Q: What does PBE give for B2 AlNi [Pm-3m] (on the lattice of AlCu)?
A: The average DOS within approximately ±0.2 eV of the Fermi level is 0.464 states/eV per atom, the average electron speed at the Fermi level is 6.938 10⁵ m/s and the max. atomic spin moment m_s is 0.000 μ_B.

Task: estimate the r2SCAN result for the Ta-Co-Ag compound Ta4Co7Ag [C2/m] (remark: doubtful: it includes the strain energy of another functional's geometry).
Answer: enthalpy of formation 0.12 eV/atom

Q: What does MACE-MPA-0 (machine-learned potential) give for the nickel silicide NiSi [F-43m]?
A: The enthalpy of formation is 0.27 eV/atom.
When NiSi (Pnma) is measured, the formation enthalpy is -89.6 kJ/mol (298 K).

Task: estimate the PBE+D3(BJ) result for Sb2S3 [R-3m] (+1% biaxial strain in the (0001) plane).
Answer: calculated E_gap 0.17 eV
Experimentally, unstrained Sb2S3 (Pnma) has a band gap of 1.62 eV.

Task: estimate the PBE result for the cadmium mercury telluride CdHg5Te6 [C2].
Answer: mean atomic volume 33.2 Å³ per atom

Task: estimate the PET-MAD-S 1.6 (machine-learned potential) result for hexagonal Ag2O (+1.5% biaxial strain in the (0001) plane).
Answer: total energy per atom referenced to zero strain 1.637 meV per atom and mean in-plane stress σ_∥ (positive = tensile) 1.197 GPa

Q: What does PBE give for Na2PtO6 [R-3] (at 6 GPa)?
A: The cell parameter a is 5.854 Å, the c is 9.940 Å, the crystal density is 5.692 g/cm³, the average nearest-neighbour interatomic distance is 1.719 Å, the shortest Pt–neighbor distance in the first coordination shell is 2.010 Å and the maximum first-shell Pt–neighbour separation r_max is 2.010 Å.

Task: estimate the PET-OMAD-S (machine-learned potential) result for the tantalum vanadium carbide Ta3VC4 [P2_1/m] (-2% biaxial strain in the (001) plane).
Answer: mean atomic volume 10.2 Å³ per atom

Task: estimate the LDA result for body-centered cubic Mo.
Answer: mean atomic volume 15.0 Å³ per atom
In experiments on it, the volume is 15.59 Å³/atom (diffraction).

Q: What does revPBE give for BaCaCu4O4 [I-4m2] (remark: doubtful: it includes the strain energy of another functional's geometry)?
A: The enthalpy of formation is -1.18 eV/atom.

Q: What does HSE06@PBE give for SnS [Pnma] (-1% uniaxial strain along [001])?
A: The calculated E_gap is 0.89 eV.
When unstrained SnS (herzenbergite, Pnma) is measured, the band gap is 1.1 eV (indirect).

Task: estimate the r2SCAN result for Ag12Sn3Sb [Pmm2].
Answer: enthalpy of formation 0.02 eV/atom

Task: estimate the PBE result for the Ta-Al compound TaAl [R-3m].
Answer: calculated E_gap 0.00 eV
As measured, TaAl (phase not stated) has a band gap of 0 eV (metallic, no gap).

Q: What does PET-OMat-S (machine-learned potential) give for the indium gallium aluminum nitride InGa2Al5N8 [P-42m] (-1.5% biaxial strain in the (001) plane)?
A: The mean atomic volume is 11.3 Å³ per atom.

Task: estimate the PET-OMat-S (machine-learned potential) result for the zirconium vanadium silicide ZrVSi2 [Pmmm].
Answer: mean atomic volume 15.6 Å³ per atom

Task: estimate the PET-OMAD-S+D3(BJ) (machine-learned potential) result for MoW3S6Se2 [Cm].
Answer: wavenumber of the lowest-lying optical phonon at the Brillouin zone centre (negative if imaginary) 33.23 cm⁻¹

Task: estimate the HSEsol result for Cu2H2OS [Pm] (-1.6% biaxial strain in the (001) plane).
Answer: calculated E_gap 1.34 eV

Task: estimate the LDA result for a 2D form of hafnium selenide HfSe2.
Answer: calculated minimum vertical band gap 1.319 eV

Q: What does PBE give for Ca2CuSbO4 [P4/mmm]?
A: The average DOS within approximately ±0.2 eV of the Fermi level is 0.221 states/eV per atom.

Q: What does PBE give for the Co-Pd compound CoPd [R-3m]?
A: The net magnetic moment μ is 1.10 μB/atom.
Experimentally, CoPd (Fm-3m) has a saturation moment per atom of 1.16 μB (extrapolated to 0 K and infinite field, magnetic induction).

Q: What does PBEsol give for wurtzite LiF [P63mc] (-2% biaxial strain in the (11-20) plane)?
A: The wavenumber of the lowest-lying optical phonon at the Brillouin zone centre (negative if imaginary) is 148.3 cm⁻¹ and the one-third of the trace of the high-frequency dielectric tensor is 1.913.
Measurements on unstrained LiF (Fm-3m) find an electronic permittivity of 1.9 (table mostly at 300 K).

Q: What does LDA give for Hf2Ru2AsP [P-6] (+2% biaxial strain in the (0001) plane, other dimensions held)?
A: The average nearest-neighbour interatomic distance is 2.544 Å, the shortest P–neighbor distance in the first coordination shell is 2.436 Å and the maximum first-shell P–neighbour separation r_max is 2.736 Å.

Task: estimate the PBEsol result for the zirconium titanium nitride ZrTi5N6 [C2/m] (remark: doubtful: it includes the strain energy of another functional's geometry).
Answer: enthalpy of formation -1.88 eV/atom

Task: estimate the LDA result for AlB3As4 [Imm2] (remark: doubtful).
Answer: average DOS within approximately ±0.2 eV of the Fermi level 0.050 states/eV per atom

Task: estimate the PBEsol result for the strontium niobium indium oxide Sr2NbInO6 [Fm-3m] (at 1.5 GPa).
Answer: calculated E_gap 3.63 eV

Q: What does rVV10 give for the gold cadmium tin oxide Au2CdSnO4 [P4mm]?
A: The mean atomic volume is 16.3 Å³ per atom.

Task: estimate the rev-vdW-DF2 result for the niobium tungsten molybdenum sulfide NbWMo2S8 [Pmm2] (+1.6% uniaxial strain along [100]).
Answer: average DOS within approximately ±0.4 eV of the Fermi level 0.298 states/eV per atom, total energy per atom referenced to zero strain 2.622 meV per atom and uniaxial stress (tension positive) 3.041 GPa

Q: What does SCAN give for TeCrO6 [Amm2] (remark: doubtful: it includes the strain energy of another functional's geometry)?
A: The enthalpy of formation is -1.17 eV/atom.

Q: What does PBEsol give for Pt2Ni2GeSi3 [Pm] (-0.8% biaxial strain in the (001) plane)?
A: The average DOS within approximately ±0.2 eV of the Fermi level is 0.249 states/eV per atom, the total energy per atom referenced to zero strain is 1.564 meV per atom and the mean in-plane stress σ_∥ (positive = tensile) is -2.270 GPa.

Task: estimate the LDA result for a 2D form of GeSb2Se4.
Answer: average nearest-neighbour interatomic distance 2.735 Å, separation of the outermost nuclei along the surface normal 10.19 Å, cell parameter a 3.911 Å and average distance from the Se site to the atoms in its nearest-neighbour shell 2.833 Å

Task: estimate the PBEsol result for InGaAlP3 [P3m1] (+1% biaxial strain in the (0001) plane).
Answer: perpendicular strain ε_⊥ along the (0001) normal -0.526 %

Task: estimate the PBEsol result for LaIrIn5 [P4/mmm] (+1.6% biaxial strain in the (001) plane, other dimensions held).
Answer: average nearest-neighbour interatomic distance 2.939 Å, shortest La–neighbor distance in the first coordination shell 3.313 Å and maximum first-shell La–neighbour separation r_max 3.362 Å